DFT results

Crystal  Space group  Case  Method  Remark  Result  experimental value
GdAs  Fm$\bar{3}$m  -  r²SCANh  in its own antiferromagnetic order  magnetic moment per atom 0.00 Bohr magnetons per atom  -
P-phase NaNbO$_3$  Pbcm  -  HSEsol  -  volume per atom 11.6 Å³ per atom  volume = 11.88 Å³/atom (diffraction)
rocksalt RbI  Fm$\bar{3}$m  -  r²SCAN+rVV10  -  frequency of the q = 0 transverse optical mode 82.1 1/cm  zone-centre TO phonon = 74.3 cm⁻¹ (rock-salt)
Ca$_2$N  R$\bar{3}$m  -  PBE+D3  -  G (polycrystalline average) 16.9 GPa; isotropic modulus of elasticity E 44.1 GPa; ν (polycrystalline) 0.305; elastic tensor component C$_{11}$ 105 GPa; elastic tensor component C$_{12}$ 28.8 GPa; elastic tensor component C$_{13}$ 6.9 GPa  -
Nd3Ga3Ge2O10S3  P-62c  on the r2SCAN structure  LC-ωPBE  4f levels left out  theoretical band gap E$_g$ 9.93 eV  -
Mn2SiO4  Pnma  -  vdW-DF3-opt2  -  formation energy per atom -2.08 eV/atom  formation enthalpy = -413.5 kcal/mol, or -2.562 eV/atom (tephroite, 298 K)
body-centered cubic V  -  -  AM05  -  magnetic moment per atom 0.00 Bohr magnetons per atom  -
Nb$_2$CAs MAX phase  -  -  r²SCAN+rVV10  -  cohesive energy E$_{coh}$ 6.86 eV/atom  -